DFT-PBE predicts that a rhombohedral ZrTiN2(10-10) slab in R-3m, #166 (4.5 Å film) has a mean nearest-neighbour distance of 2.004 Å, a film thickness measured between the outermost atomic centers of 3.425 Å and a shortest interatomic distance d_min of 1.902 Å.

DFT (LDA) predicts that a sheet of TaSnTe4 in P2/m (1 layer) has a calculated E_g of 0.00 eV.

PBE+D3(BJ) predicts that trigonal In5GaP6 in P3m1, #156 has a calculated maximum bandgap in the neighbourhood of the Fermi energy of 0.392 eV and a calculated E_gap (HOMO-LUMO) of 0.392 eV.

DFT-PBE gives orthorhombic TiMoSi2 in Pmn21, #31 a density of states N(E) averaged over approximately E_F ± 0.2 eV of 0.509 states/eV per atom.

r2SCAN+rVV10 gives a monoclinic RuRh(001) slab in C2/m, #12 (16.5 Å film) (remark: doubtful: it includes the strain energy of another functional's geometry) a surface energy γ of 3.11 J/m^2.

DFT-PBE predicts that a neutral Ga-on-Sb antisite (site 1 of 2) in Ga2PSb in R3m (32-atom cell, from the pure elements) (remark: doubtful) has a formation enthalpy of 0.47 eV.

rev-vdW-DF2 gives a two-dimensional structure of monoclinic WMoSe2Te2 in Cm, #8 (2 layers) a VBM depth below vacuum of 5.09 eV.

DFT-HSE06 predicts that orthorhombic HfTe5 (hafnium pentatelluride) in Cmcm, #63 has a calculated E_g of 0.00 eV. In the lab, it shows a band gap of 0.01 eV (single crystal, 4.2 K, magneto-infrared Landau level spectroscopy).

DFT-PBE gives triclinic Li2BaSrB6S12 in P1, #1 an electron effective mass m* of 1.71 m_e.

DFT-PBEsol predicts that chalcopyrite magnesium silicon arsenide in I-42d, #122 has a C44 of 40.99 GPa, a ν_H of 0.311, an aggregate compressional wave velocity V_P of 5.241 km/s, a S-wave velocity of the polycrystalline material of 2.744 km/s and an elastic Debye temperature θ_D of 319.5 K.

DFT-PBEsol gives a two-dimensional structure of BiSb3Te6 an EA of 4.34 eV.

DFT-r2SCAN predicts that BaSrOI2 in Ima2 (remark: doubtful: it includes the strain energy of another functional's geometry) has a mixing energy relative to Sr2OI2 and Ba2OI2 in the Ibam structure of 8.631 meV per atom.

DFT (LDA) gives the neutral Co self-interstitial in tetragonal NiCo2S4 (nickel cobalt sulfide) in I41/amd, #141 (28-atom cell, from the pure elements) (remark: doubtful: it includes the strain energy of another functional's geometry) a formation enthalpy of 0.28 eV.

DFT-PBE predicts that As at the Ge position (next to 4 Si) in trigonal SiGe in P-3m1, #164 (1 in 16) has a calculated E_gap (HOMO-LUMO) of 0.000 eV.

DFT-PBEsol predicts that an orthorhombic W2MoSi6(001) slab in C222, #21 (13.2 Å film) has a workfunction of 4.34 eV.

rSCAN gives Bi at the Se position (next to 6 Ge) in a sheet of ScGe2SbSe5 (20% Bi) (remark: doubtful) a workfunction of 4.87 eV.

DFT-PBEsol gives trigonal ZnHgSTe in P3m1, #156 an atomic volume of 26.6 Å³/atom.

DFT-PBEsol predicts that an orthorhombic Mg6SiSn2(001) slab in Immm, #71 (21.0 Å film) (remark: doubtful: the gap is so narrow that the bands may be crossed or inverted) has a calculated smallest direct gap of 0.036 eV.

DFT-PBE gives a neutral Si-on-Ge antisite defect in rhombohedral GeSi3 in R3m, #160 (28-atom cell) a mean radial displacement of the defect's first coordination shell (positive outward) of -0.044 Å and a max. displacement of host atoms of 0.044 Å.

DFT-PBE gives rhombohedral BaScAlB2O7 in R3, #146 an electron effective mass m* of 0.58 m_e.

PBE+D3(BJ) predicts that the (100) surface of Li2Sr2CTe in Pmn21 (4.1 Å film) (remark: doubtful: the gap is so narrow that the bands may be crossed or inverted) has a calculated smallest direct gap of 0.150 eV.

AM05 gives trigonal WTiN2 in P-3m1, #164 a density of states N(E) averaged over approximately E_F ± 0.4 eV of 0.281 states/eV per atom.

WC predicts that the (010) surface of GaAl2P3 in Imm2 (17.4 Å film) has a calculated smallest direct gap of 1.590 eV.

PET-MAD-S 1.6 (machine-learned potential) gives Ti substituting for Na in NaCuAs in P63/mmc (1 in 8) an energy of substitution of -0.81 eV.

optB88-vdW predicts that N at the O position (site 1 of 3) in orthorhombic CrO3 (chromium(VI) oxide) in Ama2, #40 (16.7% N) has a net μ_spin per cell of 1 Bohr magnetons and a largest local magnetic moment (spin contribution) of 0.708 Bohr magnetons.

DFT-PBEsol predicts that cubic LuNiZnIn in F-43m, #216 has an atomic volume of 16.9 Å³/atom.

DFT-PBEsol predicts that a B2 iron rhodium(110) slab in Pm-3m, #221 (10.5 Å film) has a density of states N(E) averaged over approximately E_F ± 0.2 eV of 0.897 states/eV per atom, a DOS spin polarization near E_F of -59.16 % and a largest local magnetic moment (spin contribution) of 3.152 Bohr magnetons.

DFT-r2SCAN predicts that a neutral P vacancy in orthorhombic Y2PF3 in Cmmm, #65 (24-atom cell) (remark: doubtful: the moment doesn't fit the electron count, so bands are partly filled on this k-mesh) has a calculated maximum bandgap in the neighbourhood of the Fermi energy of 0.350 eV and a calculated E_gap (HOMO-LUMO) of 0.000 eV.

optB88-vdW predicts that a two-dimensional structure of monoclinic W2SeTe3 in Pm, #6 (2 layers) (remark: doubtful) has a density of states N(E) averaged over approximately E_F ± 0.2 eV of 0.156 states/eV per atom.

DFT-PBE gives the (001) surface of SnS2 in Fd-3m (5.3 Å film) a calculated smallest direct gap of 1.249 eV. Experimentally, bulk SnS2 (CdI2 type (C6), P-3m1) has a smallest direct gap of 2.88 eV (direct transition, optical absorption).

HSE06@PBE predicts that a hexagonal zinc(II) selenide(10-10) slab (10.3 Å film) has a VBM depth below vacuum of 6.32 eV. Experimentally, ZnSe (F-43m) has an ionisation energy of 6.76 eV.

DFT-r2SCAN gives a neutral O vacancy (next to 2 Fe) in FeScO3 in R32 (40-atom cell) a net μ_spin per cell of 0.000 Bohr magnetons and a largest local magnetic moment (spin contribution) of 3.772 Bohr magnetons.